(0 1 0)-oriented Ga₂GePd₈ surface (Immm, No. 71), 10.5 Å thick by HSE06 => computed band gap 0.00 eV
(1 0 0)-oriented CdSSe₂Zn₂ surface (I4̄m2, No. 119), 6.0 Å thick by HSE06 => computed band gap 2.56 eV
WP4 (C2/c) by HSE06 => computed band gap 0.00 eV
In₃Ir₂RhTi₂Zr (Amm2, No. 38) by PBEsol => computed band gap 0.00 eV
HfSeTe (Pm), sheet, 1 layer by r2SCAN+D3(BJ) => computed band gap 0.00 eV
CrPt₂W₅ (P4̄m2, No. 115) by HSE06 => computed band gap 0.00 eV
Ni₄PdRu (P4/mmm, No. 123) by PBEsol+DMFT => computed band gap 0.00 eV
CaZn2Bi2 (P-3m1) by vdW-DF3-opt1 => computed band gap 0.00 eV
MoPt4 (I4/mmm), (110) surface, 7.7 Å film by HSE06 => computed band gap 0.00 eV
(0 1 0)-oriented Cd₃SSe₂ surface (Cc, No. 9), 12.7 Å thick by HSE06 => computed band gap 2.10 eV
Hf3Pd5 (P4/mmm), (110) surface, 4.8 Å film by PBEsol => computed band gap 0.00 eV
Au3Zn (P-6m2) by HSEsol => computed band gap 0.00 eV
ordered LaAs₀.₅Sb₀.₅, (110) film, approximately 9 Å thick, {100} in cubic notation, with scandium replacing the outermost lanthanum by r2SCAN => computed band gap 0.00 eV
FSeZn (C2, No. 5) by HSEsol => computed band gap 2.78 eV
TiSnSb (Fddd) by r2SCAN+D3(BJ)-ATM => computed band gap 0.00 eV
(112̄0)-oriented Cl₆CsInMn surface (P312, No. 149), 13.1 Å thick by HSE06 => computed band gap 4.04 eV
(112̄0)-oriented GaGeY surface (P3m1, No. 156), 6.2 Å thick by HISS => computed band gap 0.00 eV
FeSi-type RuSi (P213) by PBEsol => computed band gap 0.23 eV; vs lab value: band gap 0.26 eV (electrical transport)
(112̄0)-oriented rubidium calcium trichloride surface (R3c, No. 161), 15.1 Å thick by BEEF-vdW => computed band gap 4.70 eV
(1 0 0)-oriented C₄Ti₃W surface (I4/mmm, No. 139), 4.3 Å thick by HSE06 => computed band gap 0.00 eV
(1 0 0)-oriented Ba₂BiHgSb surface (Cmc2₁, No. 36), 7.4 Å thick by HSE06 => computed band gap 1.18 eV
AlBaCu₂, (10-10) film, thickness: approx. 7 Å, indexing: ordered cell, substitution: Ag for outermost Cu by HSE06 => computed band gap 0.00 eV
Ge₆Na (Cmcm, No. 63) by PBEsol => computed band gap 0.00 eV
(1 1 0)-oriented B2 AlOs surface, 12.7 Å thick by HSEsol => computed band gap 0.00 eV; vs lab value: bulk AlOs (Pm-3m): band gap 0 eV (a metal, no gap)